{"formula": "tetragonal SiS2", "case": "uniaxially strained by -4.5% along [001], zero transverse strain", "xc": "GGA-PBEsol", "calculated minimum vertical band gap [eV]": 2.736}
{"formula": "WSnS2Se2", "sg": "R3m", "xc": "r2SCAN+rVV10", "remark": "without LO-TO splitting", "maximum zone-center phonon frequency (no LO-TO splitting) [cm-1]": 391}
{"formula": "BaCu2Sn2", "sg": "C2/m", "xc": "r²SCAN", "formation energy per atom [eV per atom]": -0.4}
{"formula": "Hf2Zr2SeS4Te3", "sg": "Pm", "xc": "r2SCAN+D3(BJ)", "N(E) within ~0.4 eV of E_F [states/eV per atom]": 0.152, "Γ-point frequency of the computational cell's topmost phonon branch [cm-1]": 311.1}
{"formula": "NaAlSe2", "sg": "R-3m", "xc": "PBEsol+D3", "remark": "without LO-TO splitting", "maximum zone-center phonon frequency (no LO-TO splitting) [cm-1]": 390}
{"formula": "Sr2CdO3", "sg": "Immm", "xc": "r²SCAN", "calculated density [g/cc]": 5.701, "mean distance to the closest neighbouring atom [Å]": 2.256, "lattice constant a [Å]": 3.454, "lattice constant b [Å]": 4.196, "c-axis lattice parameter [Å]": 13.49, "mean distance between the Sr site and its first-shell neighbors [Å]": 2.428}
{"formula": "MgZn8", "sg": "I4/mmm", "xc": "WC", "N(E) within ~0.2 eV of E_F [states/eV per atom]": 0.279}
{"formula": "WZ InP", "xc": "HSE", "calculated minimum vertical band gap [eV]": 1.451, "experiment": "InP (P63mc): band gap 1.42 eV (nanostructure, 300 K, photoluminescence)"}
{"formula": "CdHgSTe", "sg": "Cm", "xc": "optB88-vdW", "atomic volume [Å³ per atom]": 32}
{"formula": "RuCuBi2O6", "sg": "R3", "case": "at p = 2 GPa", "xc": "GGA-PBEsol", "remark": "not the ground state; doubtful", "N(E) within ~0.2 eV of E_F [states/eV per atom]": 0.466, "maximum site-projected spin moment [Bohr magnetons]": 1.109}
{"formula": "TiNi2Al", "sg": "P63/mmc", "xc": "WC", "N(E) within ~0.2 eV of E_F [states/eV per atom]": 0.714}
{"formula": "CaCd2ZnS4", "sg": "R3m", "xc": "PET-MAD-S 1.6 (machine-learned potential)", "atomic volume [Å³ per atom]": 25}